With r2SCAN+rVV10, we obtain for Fe2TeO6 (P21) a largest atomic moment of 3.76 μB, a magnetisation of 0.00 T and a lead of parallel spins over the best other order of -219.2 meV per magnetic atom. Experiment gives Fe2TeO6 (P42/mnm) an ordered moment of 4.19 μB (powder, for Fe, 4.2 K, neutron diffraction).
With r2SCAN, we obtain for ThSi2-type USi2 (remark: the magnetic order is undecided) a largest atomic moment of 2.14 μB, a magnetisation of 0.00 T, a size of the spin polarisation at Fermi level of 0.0 % and a lead of parallel spins over the best other order of -2 meV per magnetic atom.
With r2SCAN, we obtain for CaEu4Br4F6 (I4mm) (remark: the magnetic order is undecided) a largest atomic moment of 6.78 μB, a magnetisation of 1.08 T and a lead of parallel spins over the best other order of 0.0 meV per magnetic atom.
Calculations on BC8N (Pm) with r2SCAN+rVV10 yield a largest atomic moment of 0.08 μB, a magnetisation of 0.00 T, a size of the spin polarisation at Fermi level of 23 % and a lead of parallel spins over the best other order of 7 meV per magnetic atom.
With r2SCAN, we obtain for URuAs2 (P4/nmm) a largest atomic moment of 2.10 μB, a magnetisation of 0.00 T, a size of the spin polarisation at Fermi level of 0.0 % and a lead of parallel spins over the best other order of -68 meV per magnetic atom.
With r2SCAN+U, we obtain for monoclinic LiMnO2 a largest atomic moment of 3.30 μB, a magnetisation of 0.00 T and a lead of parallel spins over the best other order of -58 meV per magnetic atom. In experiments on LiMnO2 (Pmmn), the ordered moment is 3.69 μB (for Mn, 11 K, neutron powder diffraction).
With r2SCAN+rVV10, we obtain for EuH2S2 (P21/m) a largest atomic moment of 6.79 μB, a magnetisation of 0.87 T and a lead of parallel spins over the best other order of 2 meV per magnetic atom.
With r2SCAN+U, we obtain for Li2CoFe3O8 (P-1) a largest atomic moment of 3.98 μB, a magnetisation of 0.42 T and a lead of parallel spins over the best other order of -76 meV per magnetic atom.